Calculated properties

Calculations on ordered InAs0.25P0.75 [Amm2, orthorhombic] with r2SCANh (remark: without LO-TO splitting) yield a maximum zone-center phonon frequency (no LO-TO splitting) of 329 1/cm.

With r2SCANh, we obtain for scheelite SrWO4 [I41/a, tetragonal] (remark: without LO-TO splitting) a maximum zone-center phonon frequency (no LO-TO splitting) of 951 1/cm. In experiments on it, the highest zone-centre phonon is 921 cm⁻¹ (room-temperature Raman scattering).

Calculations on CdAlSbTe [Cc, monoclinic] with HSEsol (remark: without LO-TO splitting) yield a maximum zone-center phonon frequency (no LO-TO splitting) of 338 1/cm.

Calculations on Li7TaO6 [R3, rhombohedral] with HSE06 (remark: without LO-TO splitting) yield a maximum zone-center phonon frequency (no LO-TO splitting) of 768 1/cm.

Calculations on Ca3Ga4O9 [Cmm2] with r2SCAN+rVV10 (remark: without LO-TO splitting) yield a maximum zone-center phonon frequency (no LO-TO splitting) of 790 1/cm.

With r2SCANh, we obtain for CaNb6O16 [Amm2, orthorhombic] (remark: without LO-TO splitting) a maximum zone-center phonon frequency (no LO-TO splitting) of 899 1/cm.

Calculations on CaCd3O4 [Cmmm, orthorhombic] with r2SCANh (remark: without LO-TO splitting) yield a maximum zone-center phonon frequency (no LO-TO splitting) of 483 1/cm.

With HSE06, we obtain for Cd4BeS5 [I-4, tetragonal] (remark: without LO-TO splitting) a maximum zone-center phonon frequency (no LO-TO splitting) of 486 1/cm.

Calculations on Pb2V3O9 [Cc, monoclinic] with r2SCAN+U (remark: without LO-TO splitting) yield a maximum zone-center phonon frequency (no LO-TO splitting) of 965 1/cm.

Calculations on In2Si2O7 [C2/m] with r2SCAN (remark: without LO-TO splitting) yield a maximum zone-center phonon frequency (no LO-TO splitting) of 1152 1/cm. In experiments on In2Si2O7 (C2/m), the highest zone-centre phonon is 1175 cm⁻¹ (infrared spectroscopy).

Calculations on AgAlTeS [Cc, monoclinic] with r2SCANh (remark: without LO-TO splitting) yield a maximum zone-center phonon frequency (no LO-TO splitting) of 427 1/cm.

Calculations on LiSiBO4 [I-4, tetragonal] with r2SCAN+rVV10 (remark: without LO-TO splitting) yield a maximum zone-center phonon frequency (no LO-TO splitting) of 1002 1/cm.

With r2SCAN+U, we obtain for RbCr3O8 [C2/m, monoclinic] (remark: without LO-TO splitting) a maximum zone-center phonon frequency (no LO-TO splitting) of 1031 1/cm.

Calculations on Ag2CdSiSeS3 [Cm, monoclinic] with r2SCAN+rVV10 (remark: without LO-TO splitting) yield a maximum zone-center phonon frequency (no LO-TO splitting) of 507 1/cm.

With r2SCAN+D4, we obtain for CdMoTeO6 [P-421m] (remark: without LO-TO splitting) a maximum zone-center phonon frequency (no LO-TO splitting) of 972 1/cm.

Calculations on tetragonal CsN3 [I4/mcm, tetragonal] with r2SCANh (remark: without LO-TO splitting) yield a maximum zone-center phonon frequency (no LO-TO splitting) of 2117 1/cm. In the lab, CsN3 (I4/mcm) shows a highest zone-centre phonon of 2022 cm⁻¹ (azide antisymmetric stretch (nu3), infrared active).

Calculations on chalcopyrite CuGaTe2 [I-42d, tetragonal] with HSE06+D3 (remark: without LO-TO splitting) yield a maximum zone-center phonon frequency (no LO-TO splitting) of 224 1/cm.

With r2SCAN, we obtain for ZnGa4As4S [R3m, rhombohedral] (remark: without LO-TO splitting) a maximum zone-center phonon frequency (no LO-TO splitting) of 344 1/cm.

With r2SCAN0, we obtain for two-layer pseudowollastonite (CaSiO3) [C2/c] (remark: without LO-TO splitting) a maximum zone-center phonon frequency (no LO-TO splitting) of 1207 1/cm.

With HSE06, we obtain for Cu2CdSiTe2S2 [C2] (remark: without LO-TO splitting) a maximum zone-center phonon frequency (no LO-TO splitting) of 485 1/cm.

Calculations on cubic pyrochlore Ca2Nb2O7 with r2SCAN (remark: without LO-TO splitting) yield a maximum zone-center phonon frequency (no LO-TO splitting) of 878 1/cm.

Calculations on ordered Mg0.75Cd0.25S [R-3m, rhombohedral] with HSEsol (remark: without LO-TO splitting) yield a maximum zone-center phonon frequency (no LO-TO splitting) of 389 1/cm.

With r2SCANh, we obtain for Ti2SnO6 [P-31m, trigonal] (remark: without LO-TO splitting) a maximum zone-center phonon frequency (no LO-TO splitting) of 761 1/cm.

With r2SCANh, we obtain for Li2Ba6Ti16O39 [C2/m, monoclinic] (remark: without LO-TO splitting) a maximum zone-center phonon frequency (no LO-TO splitting) of 917 1/cm.